Calculated properties

Heusler SnTiRu$_{2}$ in Fm$\bar{3}$m, No. 225 by OFR2 → volume 15.1 Å³ per atom
orthorhombic Cr$_{7}$C$_{3}$ by r2SCAN+rVV10 → cohesive energy 4.90 eV per atom [observed: Cr7C3 (trigonal, P31c): cohesive energy 5.35 eV per atom (atomization energy from thermochemical data at 298 K)]
In$_{2}$Te$_{3}$ in Imm2, No. 44 by rVV10 → lattice constant a 4.458 Å, lattice constant b 13.350 Å, lattice constant c 6.286 Å
antifluorite Mg$_{2}$Ge in Fm$\bar{3}$m, No. 225 by HSE06+D3 → electronic permittivity 12.8 [observed: electronic permittivity 13.9]
orthorhombic NbAgO$_{3}$ in Pbcm, No. 57, geometry optimized with r2SCAN by PBE0 → calculated band gap 3.90 eV [observed: optical gap 2.8 eV (roughly, at an unstated temperature, by optical absorption, on a polycrystal)]
wurtzite CdSe in P6$_{3}$mc, No. 186 by r2SCAN → energy of formation -0.77 eV per atom [observed: formation enthalpy -145.62 kJ/mol]
A15 V3Si in Pm-3n by r2SCAN+D3 → volume 12.6 Å³ per atom [observed: volume 13.30 Å³/atom (diffraction)]
rock-salt CeS by r2SCAN+D4 → volume 24.2 Å³ per atom [observed: volume 24.11 Å³/atom (diffraction)]
BIBO (BiB$_{3}$O$_{6}$) by MS2 → volume 11.5 Å³ per atom [observed: volume 11.13 Å³/atom (diffraction)]
CsCl-type TlBr by BLYP (remark: of the electrons alone, at long wavelengths) → refractive index 2.25, birefringence 0.000 [observed: refractive index 2.35 (at 750 nm)]
Au$_{2}$Y in I4/mmm, No. 139 by r2SCAN → lattice constant a 3.727 Å, lattice constant c 9.014 Å [observed: a = 3.691, c = 8.959 Å (MoSi2 type)]
AlB2-type CrB$_{2}$ by HSE06 → bulk modulus 240 GPa [observed: bulk modulus 240.2 GPa (single crystal, 300 K, rectangular parallelepiped resonance)]
srebrodolskite (Fe$_{2}$Ca$_{2}$O$_{5}$) by r2SCANh → calculated least direct gap 2.76 eV
AlSrLiF$_{6}$ in P$\bar{3}$1c, No. 163 by RPBE → volume 14.0 Å³ per atom
scheelite-type ZrGeO$_{4}$ by PBEsol, Reuss's bound at 300 K, on the crystal relaxed again in that → bulk modulus 212 GPa [observed: bulk modulus 238 GPa]
In$_{2}$Eu$_{3}$P$_{4}$ in Pnnm, No. 58 by HSE06 → calculated least direct gap 0.51 eV [observed: band gap 0.45 eV (orthorhombic, 298 K)]